Computed values

According to hybrid DFT (HSE06), BeGa₂SnAs₄ (space group I-4, no. 82) has a theoretical min. direct gap of 1.43 eV.
According to hybrid DFT (HSE06), Co4SnS8 (space group F-43m) has a theoretical min. direct gap of 1.44 eV and a theoretical Eg (with SOC) of 1.40 eV.
According to hybrid DFT (HSE06), Mn₂Cr(BO₃)₃ (space group C2/c, no. 15) has a theoretical min. direct gap of 2.28 eV, a mass per unit volume of 4.21 g/cm3 and a decomposition energy (negative if stable) of 17 meV/atom.
At the hybrid DFT (HSE06) level, ZnInPS (space group R3m, no. 160) shows a theoretical min. direct gap of 1.72 eV.
At the HSE06+D3 level, CuIn₄SbF₂₀ (space group P-1, no. 2) shows a theoretical min. direct gap of 3.20 eV, a theoretical Eg (with SOC) of 3.19 eV, a mass per unit volume of 4.48 g/cm3 and a decomposition energy (negative if stable) of 13 meV/atom.
At the hybrid DFT (HSE06) level, Li₂MoO₄ (space group I-42d, no. 122) shows a theoretical min. direct gap of 5.70 eV.
At the hybrid DFT (HSE06) level, Li₂C₅O₅·2H₂O (space group C2/c, no. 15) shows a theoretical min. direct gap of 2.46 eV.
At the r²SCAN+rVV10 level, Na2C2O4 (space group P21/c) shows a theoretical min. direct gap of 3.95 eV.
According to hybrid DFT (HSE06), La₃ZnAlSeS₆ (space group P6₃, no. 173) has a theoretical min. direct gap of 3.34 eV and a theoretical Eg (with SOC) of 3.03 eV.
According to r²SCANh, Cs₄Cd₆OS₇ (space group P1, no. 1) has a theoretical min. direct gap of 2.97 eV, a mass per unit volume of 4.61 g/cm3 and a decomposition energy (negative if stable) of 30 meV/atom.
At the hybrid DFT (HSE06) level, NdYZn2As2O2 (space group R3m) (remark: 4f levels left out) shows a theoretical min. direct gap of 1.72 eV and a theoretical Eg (with SOC) of 1.50 eV.
At the hybrid DFT (HSE06) level, ordered Mg₀.₈Cd₀.₂O (space group I4/m, no. 87) shows a theoretical min. direct gap of 4.91 eV.
According to r²SCAN+U, CaYNiTaO₆ (space group P2₁, no. 4) has a theoretical min. direct gap of 4.08 eV.
According to r²SCANh, Hf₅Zr₁₅O₃₇S (space group P1, no. 1) has a theoretical min. direct gap of 2.13 eV, a mass per unit volume of 6.71 g/cm3 and a decomposition energy (negative if stable) of 94 meV/atom.
In experiments on Zn2SiO4 (willemite, R-3), the band gap is 5.4 eV. At the hybrid DFT (HSE06) level, Zn₂SiO₄ phase II shows a theoretical min. direct gap of 4.80 eV.
At the DFT (r2SCAN) level, BaLaMgAsO₆ (space group P4₂/mmc, no. 131) shows a theoretical min. direct gap of 3.44 eV.
According to hybrid DFT (HSE06), Be₃GePN₅ (space group C2, no. 5) has a theoretical min. direct gap of 4.83 eV and a theoretical Eg (with SOC) of 4.68 eV.
According to hybrid DFT (HSE06), Y₂AlThN₄H (space group I4/mcm, no. 140) has a theoretical min. direct gap of 3.22 eV and a theoretical Eg (with SOC) of 3.02 eV.
According to DFT (r2SCAN), Li₂CaHf₂N₄ (space group R-3m, no. 166) has a theoretical min. direct gap of 2.25 eV.
Measurements on GaSe (R3m) find a band gap of 2.0 eV. At the hybrid DFT (HSE06) level, 3R-GaSe shows a theoretical min. direct gap of 1.61 eV.
At the DFT (r2SCAN) level, TlIO₃ (space group R3m, no. 160) shows a theoretical min. direct gap of 3.09 eV.
According to r²SCAN+rVV10, RbLaTi₂O₆ (space group Pm-3m, no. 221) has a theoretical min. direct gap of 2.44 eV.
According to hybrid DFT (HSE06), ZnIn(PO₄)(SO₄) (space group I-4m2, no. 119) has a theoretical min. direct gap of 5.37 eV.
According to hybrid DFT (HSE06), CaY4Mg3Al4Hf4O24 (space group I-4) has a theoretical min. direct gap of 6.50 eV.
According to hybrid DFT (HSE06), CaPdSn₂O₆ (space group Cmmm, no. 65) has a theoretical min. direct gap of 2.94 eV.
According to hybrid DFT (HSE06), Ba₂Bi₂O₅ (space group P-3, no. 147) has a theoretical min. direct gap of 4.01 eV.
According to hybrid DFT (HSE06), Li₁₈Cd₁₁Sn₉SbHS₃₉ (space group P1, no. 1) has a theoretical min. direct gap of 2.69 eV and a theoretical Eg (with SOC) of 2.68 eV.
At the hybrid DFT (HSE06) level, In₂SeS₂ (space group Cm, no. 8) shows a theoretical min. direct gap of 1.76 eV.
According to r²SCAN+U+rVV10, LuCuO3 (space group Pnma) has a theoretical min. direct gap of 0.62 eV.
According to DFT (r2SCAN), SrLa₂W₂ReN₉ (space group P3c1, no. 158) has a theoretical min. direct gap of 1.24 eV.
At the hybrid DFT (HSE06) level, CaLaLuHfO₆ (space group Pc, no. 7) shows a theoretical min. direct gap of 6.22 eV.
According to hybrid DFT (HSE06), TlSbO₃ (space group P2₁3, no. 198) has a theoretical min. direct gap of 1.60 eV.